{"compound": "RbCrCl3", "space_group": "C2/c", "system": "temperature: 300 K", "method": "r2SCAN+U+rVV10", "cutoff frequency for 50% of the phonon heat transport [cm-1]": 29, "cutoff frequency for 90% of the phonon heat transport [cm-1]": 97}
{"compound": "Mg(VO)2(PO4)2", "space_group": "C2/m", "method": "r2SCAN+U", "rms atomic displacement of magnesium per Cartesian direction at 298 K [Å]": 0.087, "rms atomic displacement of vanadium per Cartesian direction at 298 K [Å]": 0.069, "rms atomic displacement of phosphorus per Cartesian direction at 298 K [Å]": 0.065, "rms atomic displacement of oxygen per Cartesian direction at 298 K [Å]": 0.090}
{"compound": "La3MnAlS7", "space_group": "P63", "method": "DFT-r2SCAN", "remark": "without LO-TO splitting", "top zone-centre optical mode [cm-1]": 480}
{"compound": "FeSiP3O11", "space_group": "R-3c", "method": "r2SCAN+U", "Fe-projected ⟨ω_ph⟩ [cm-1]": 249, "Si-projected ⟨ω_ph⟩ [cm-1]": 613, "P-projected ⟨ω_ph⟩ [cm-1]": 643, "O-projected ⟨ω_ph⟩ [cm-1]": 540}
{"compound": "Hf2GaN", "space_group": "P6_3/mmc", "method": "DFT-r2SCAN", "closest Hf–N contact distance [Å]": 2.24, "closest Hf–Ga contact distance [Å]": 2.87}
{"compound": "hexavanadium tridecaoxide", "space_group": "Fmmm", "experimental value": "V6O13 (C2/m): formation enthalpy = -1062 kcal/mol (298 K)", "method": "DFT-r2SCAN", "formation energy per atom [eV atom⁻¹]": -2.58}
{"compound": "rhombohedral yttrium oxychloride", "method": "r2SCAN+rVV10", "rms atomic displacement of yttrium per Cartesian direction at 298 K [Å]": 0.079, "rms atomic displacement of oxygen per Cartesian direction at 298 K [Å]": 0.087, "rms atomic displacement of chlorine per Cartesian direction at 298 K [Å]": 0.101}
{"compound": "Ca2CrSbO6", "space_group": "P2_1/m", "method": "r2SCAN+U", "remark": "without LO-TO splitting", "top zone-centre optical mode [cm-1]": 765}
{"compound": "pyrite-type PtP2", "space_group": "Pa-3", "system": "electrons", "method": "HSE06 with spin–orbit coupling", "absolute Seebeck coefficient S(T = 600 K) at doping level N = 1e+18 cm⁻³ [μV K⁻¹]": -682, "absolute Seebeck coefficient S(T = 600 K) at doping level N = 1e+19 cm⁻³ [μV K⁻¹]": -486, "absolute Seebeck coefficient S(T = 600 K) at doping level N = 1e+20 cm⁻³ [μV K⁻¹]": -304, "absolute Seebeck coefficient S(T = 600 K) at doping level N = 1e+21 cm⁻³ [μV K⁻¹]": -161}
{"compound": "Cd2Sn2Sb3P", "space_group": "C2", "system": "at 300 K", "method": "r2SCAN+rVV10", "lattice thermal conductivity along the a axis within a single 100 nm grain [W/(m K)]": 1.9, "phonon thermal conductivity in the b direction inside one 100 nm grain [W/(m K)]": 2.2, "lattice contribution to the thermal conductivity along c within one grain of size 100 nm [W/(m K)]": 2.1}
{"compound": "Sr2FeCrAsO3", "space_group": "P4/nmm", "system": "temperature: 600 K", "method": "DFT-r2SCAN", "cubic anharmonic force as a percentage of the harmonic force at classical thermal displacements": 23, "% of heat-carrying phonon scattering from 4ph processes": 12, "percentage of lattice thermal conductivity from wave-like tunnelling": 11}
{"compound": "barium tetratitanate", "space_group": "Pmmn", "method": "DFT-r2SCAN", "effective LO phonon energy ħω_LO [meV]": 75}
{"compound": "orthorhombic zinc monoarsenide", "system": "temperature: 300 K", "experimental value": "thermal conductivity = 2 W/(m K) (295 K, total conductivity measured at 2-400 K)", "method": "DFT-r2SCAN", "phononic part of the thermal conductivity for heat flow along the crystallographic a axis [W/(m K)]": 2.9, "LTC along the b-axis [W/(m K)]": 3.5, "κ_ph ∥ c [W/(m K)]": 3.5}
{"compound": "CaCuGe2O6", "space_group": "P2_1/c", "method": "r2SCAN and HSE06", "max. polar LO freq. [cm-1]": 885}
{"compound": "La3AsS6", "space_group": "Cmc2_1", "method": "r2SCAN+rVV10", "largest phonon frequency in the Brillouin zone [cm-1]": 368, "frequency of the uppermost LO branch as q → 0 [cm-1]": 366}
{"compound": "PtSeS", "space_group": "C2/m", "system": "temperature: 300 K", "method": "r2SCAN+rVV10", "phononic part of the thermal conductivity for heat flow along the crystallographic a axis [W/(m K)]": 4.1, "LTC along the b-axis [W/(m K)]": 94, "κ_ph ∥ c [W/(m K)]": 78}
{"compound": "SrPd3O6", "space_group": "Cmmm", "method": "DFT-r2SCAN", "rms atomic displacement of strontium per Cartesian direction at 0 K [Å]": 0.039, "rms atomic displacement of palladium per Cartesian direction at 0 K [Å]": 0.030, "rms atomic displacement of oxygen per Cartesian direction at 0 K [Å]": 0.051}
{"compound": "Nb2RuPtSn2", "space_group": "I-42d", "system": "temperature: 600 K", "method": "DFT-r2SCAN", "frequency below which phonons contribute 50% of κ_L in 100 nm grains [cm-1]": 66, "frequency below which phonons contribute 90% of κ_L in 100 nm grains [cm-1]": 169}
{"compound": "murdochite-type Ni6MnO8", "system": "temperature: 600 K", "method": "r2SCAN+U", "cutoff frequency for 50% of the phonon heat transport [cm-1]": 65, "cutoff frequency for 90% of the phonon heat transport [cm-1]": 196}
{"compound": "AuTe2I", "space_group": "Pmma", "system": "electrons in the conduction band", "method": "HSE06 with spin–orbit coupling", "absolute Seebeck coefficient S(T = 300 K) at doping level N = 1e+18 cm⁻³ [μV K⁻¹]": 5, "absolute Seebeck coefficient S(T = 300 K) at doping level N = 1e+19 cm⁻³ [μV K⁻¹]": 3, "absolute Seebeck coefficient S(T = 300 K) at doping level N = 1e+20 cm⁻³ [μV K⁻¹]": -13, "absolute Seebeck coefficient S(T = 300 K) at doping level N = 1e+21 cm⁻³ [μV K⁻¹]": -35}
{"compound": "Ca2ZnSbN", "space_group": "P4/mmm", "system": "electrons in the conduction band", "method": "r2SCAN with spin–orbit coupling", "remark": "The undoped crystal's own electrons and holes change the coefficient by 10 μV/K or more up to 10²⁰ per cm³ at 300 K, up to 10²⁰ at 600 K and up to 10²¹ at 900 K, and the second set's often at heavier doping and lower temperature too. Those values, of which some even have their sign reversed, hang on the overlap, and on giving electrons and holes the same relaxation time. r2SCAN can close a real gap. HSE06 gives these bands no gap", "absolute Seebeck coefficient S(T = 300 K) at doping level N = 1e+18 cm⁻³ [μV K⁻¹]": 15, "absolute Seebeck coefficient S(T = 300 K) at doping level N = 1e+19 cm⁻³ [μV K⁻¹]": 15, "absolute Seebeck coefficient S(T = 300 K) at doping level N = 1e+20 cm⁻³ [μV K⁻¹]": 14, "absolute Seebeck coefficient S(T = 300 K) at doping level N = 1e+21 cm⁻³ [μV K⁻¹]": -24}
{"compound": "C12H24Cl2CuMn2N4O8", "space_group": "P-1", "method": "r2SCAN+rVV10", "average on-site force constant of Cl [N/m]": 57}
{"compound": "CaLa4Cu6S10", "space_group": "P-1", "method": "r2SCAN with spin–orbit coupling", "900 K thermoelectric power (TEP) without doping [μV K⁻¹]": 334}
{"compound": "Sr2ZnS3", "space_group": "Pnma", "system": "free holes", "method": "HSE06 with spin–orbit coupling", "peak relaxation-time-normalized power factor at 300 K [×10¹⁰ W/(m K² s)]": 8.5, "peak relaxation-time-normalized power factor at 600 K [×10¹⁰ W/(m K² s)]": 14, "peak relaxation-time-normalized power factor at 900 K [×10¹⁰ W/(m K² s)]": 19}
{"compound": "ZnCo3F8", "space_group": "C222", "system": "temperature: 300 K", "method": "r2SCAN+U", "frequency below which phonons contribute 50% of κ_L in 100 nm grains [cm-1]": 64, "frequency below which phonons contribute 90% of κ_L in 100 nm grains [cm-1]": 176}
{"compound": "Cd2TeSe", "space_group": "P-4m2", "method": "r2SCAN+rVV10", "computed spin-orbit-corrected direct band-gap energy [eV]": 0.70}
{"compound": "holmium pentaphosphide", "space_group": "P2_1/m", "method": "DFT-r2SCAN", "Ho-projected ⟨ω_ph⟩ [cm-1]": 104, "P-projected ⟨ω_ph⟩ [cm-1]": 304}
{"compound": "Cr2VS4", "space_group": "Cm", "method": "r2SCAN and HSE06", "elastic modulus c46 [GPa]": 13.0}
{"compound": "Sc4HfN4", "space_group": "R-3m", "method": "PBEsol with spin–orbit coupling", "phonon energy at which the cumulative resistivity at 77 K reaches 50% of its total [meV]": 23}
{"compound": "Sr3SnTe4", "space_group": "P4/mmm", "system": "electrons in the conduction band", "method": "HSE06 with spin–orbit coupling", "absolute Seebeck coefficient S(T = 300 K) at doping level N = 1e+18 cm⁻³ [μV K⁻¹]": -402, "absolute Seebeck coefficient S(T = 300 K) at doping level N = 1e+19 cm⁻³ [μV K⁻¹]": -210, "absolute Seebeck coefficient S(T = 300 K) at doping level N = 1e+20 cm⁻³ [μV K⁻¹]": -62, "absolute Seebeck coefficient S(T = 300 K) at doping level N = 1e+21 cm⁻³ [μV K⁻¹]": -37}
{"compound": "MgHgTe2", "space_group": "R3m", "system": "electrons in the conduction band", "method": "r2SCAN with spin–orbit coupling", "remark": "The undoped crystal's own electrons and holes change the coefficient by 10 μV/K or more up to 10¹⁸ per cm³ at 900 K, and the second set's often at heavier doping and lower temperature too. Those values hang on the gap, and on giving electrons and holes the same relaxation time. r2SCAN usually makes a gap too narrow. HSE06 gives these bands a gap of 0.74 eV", "absolute Seebeck coefficient S(T = 300 K) at doping level N = 1e+18 cm⁻³ [μV K⁻¹]": -163, "absolute Seebeck coefficient S(T = 300 K) at doping level N = 1e+19 cm⁻³ [μV K⁻¹]": -53}
{"compound": "Ca2ZnMoN4", "space_group": "Pmn2_1", "method": "DFT-r2SCAN", "remark": "has imaginary modes", "most negative vibrational frequency of the lattice [cm-1]": -23, "largest phonon frequency in the Brillouin zone [cm-1]": 900, "frequency of the uppermost LO branch as q → 0 [cm-1]": 900}